With PET-OMAD-S (machine-learned potential), we obtain for Sc5In2N7 (scandium indium nitride) (space group C2/m) (C2/m chemical order, 38% hetero-pairs) an arithmetic mean of the Voigt and Reuss shear moduli of 122.2 GPa, an E_VRH of 302.3 GPa, a Hill-averaged Poisson ratio of 0.237, a polycrystalline longitudinal elastic wave velocity vl of 7.898 km s⁻¹, a polycrystalline shear wave velocity of 4.638 km s⁻¹ and an elastic Debye temperature θD of 677.5 K.

Calculations on Li2VF6 (lithium vanadium fluoride) (space group P-31m) with DFT (r2SCAN) yield a calculated band gap of 0.00 eV.

Calculations on SrB2PbSe6 (space group R-3) with LAK (remark: doubtful: it includes the strain energy of another functional's geometry) yield an E_f of -0.50 eV/atom.

Calculations on MgHgZn2TeSe3 (space group P1) with PET-OMAD-S+D3(BJ) (machine-learned potential) yield an energy difference ΔE with respect to the Cm arrangement having 67% dissimilar-atom pairs of -6.337 meV per atom.

With DFT (LDA), we obtain for SrRh2S6 (strontium rhodium sulfide) (space group P-31m) an average DOS within approximately ±0.2 eV of the Fermi level of 0.435 states/eV per atom.

With hybrid DFT (HSE06), we obtain for KGaSe2 (potassium gallium selenide) (space group I-42d) (remark: doubtful: two programs disagree under PBEsol) a unit cell dimension c of 8.943 angstrom.

Calculations on chalcopyrite-type ZnSiP2 with evGW0@r2SCAN yield a calculated smallest direct gap of 2.052 eV. Measurements on ZnSiP2 (I-42d) find a smallest direct gap of 2.96 eV (298 K).

Calculations on CdBi2S4 (cadmium bismuth sulfide) (space group C2/m) with hybrid DFT (HSE06) yield an atomic volume of 25.5 A^3/atom.

Calculations on the Mo-Pd compound Mo3Pd5 (space group Pmm2) with PET-OMat-S (machine-learned potential) yield an arithmetic mean of the Voigt and Reuss shear moduli of 67.69 GPa, an E_VRH of 181.1 GPa, a Hill-averaged Poisson ratio of 0.338, a polycrystalline longitudinal elastic wave velocity vl of 4.999 km s⁻¹, a polycrystalline shear wave velocity of 2.474 km s⁻¹ and an elastic Debye temperature θD of 332.4 K.

Calculations on Pb2ZrTiO6 (space group Pmm2) (+1.5% biaxial strain in the (001) plane, other dimensions held) with PBE0 yield a calculated smallest direct gap of 4.355 eV.

With DFT (r2SCAN), we obtain for V3Mo3Ge2 (vanadium molybdenum germanide) (space group Pmm2) an E_f of -0.33 eV/atom.

Calculations on the W-Fe-Ni compound WFeNi6 (space group P4/mmm) (at 10 GPa) with PBEsol+DMFT yield a largest lasting magnetic moment of any d shell in the paramagnetic regime of 2.598 Bohr magnetons and an instantaneous d-shell moment (maximum over sites) of 2.765 Bohr magnetons.

Calculations on KAlSeS (space group P-1) (P-1 order with 71% unlike pairs) with DFT (PBEsol) yield an atomic volume of 27.9 A^3/atom.

Calculations on Sn4S3Se (space group Amm2) (at 3 GPa) with PBE0 yield a calculated band gap of 0.87 eV. In the lab, SnS0.75Se0.25 (alloy, orthorhombic, Pnma) shows a smallest direct gap of 1.2 eV (film, UV-Vis transmission).

With DFT (PBEsol), we obtain for the Co-Ir compound Co3Ir4 (space group I4/mmm) a calculated band gap of 0.00 eV.

With PET-MAD-S 1.6 (machine-learned potential), we obtain for AlGa2N2P (space group Imm2) (+0.5% biaxial strain parallel to (010)) an atomic volume of 13.8 A^3/atom.

With DFT (r2SCAN), we obtain for KPbTa2O6 (potassium lead tantalum oxide) (space group Fm-3m) a density of 8.963 g/cm³, a mean nearest-neighbour distance of 2.179 angstrom, a unit-cell edge length a of 8.051 angstrom and a mean Pb-site bond distance (CN = 12) of 2.846 angstrom.

With hybrid DFT (HSE06), we obtain for NpSi3 (neptunium silicide) (space group P4/mmm) a calculated band gap of 0.00 eV.

Calculations on V8Zn (space group I4/mmm) (+1% uniaxial strain along [100]) with PET-OMat-S (machine-learned potential) yield an atomic volume of 13.6 A^3/atom.

With B1WC, we obtain for SrCa2Te3 (strontium calcium telluride) (space group C2/c) (remark: doubtful: it includes the strain energy of another functional's geometry) a relative energy E_rel (reference: Immm ordering) of -0.449 meV per atom.

Calculations on Sr2FeCrSe6 (strontium iron chromium selenide) (space group Fm-3m) with DFT (PBEsol) yield a unit-cell edge length a of 9.709 angstrom, a density of 5.493 g/cm³, a mean nearest-neighbour distance of 2.620 angstrom, a min. Cr–1NN distance of 2.442 angstrom and a longest Cr–neighbour distance in the first coordination sphere of 2.442 angstrom.

With DFT (PBEsol), we obtain for ordered HfSb0.5As0.25P0.25 (space group P-3m1) an atomic volume of 20.5 A^3/atom.

With HSE06+D3(BJ), we obtain for AuGa2Sb3As6 (space group P3m1) (remark: doubtful: it includes the strain energy of another functional's geometry) an E_f of 0.13 eV/atom.

Calculations on AgH4WNSe4 (space group I-4) with r2SCAN+D3(BJ) yield an onset energy of strong light absorption (abs. coeff. 10/μm) of 1.733 eV, a spectral reflectance at 589 nm of 30.83 %, an index of refraction at 589 nm of 2.836, a 589 nm extinction coefficient of 1.298, an index of refraction at 193 nm of 1.848 and a 193 nm extinction coefficient of 1.252.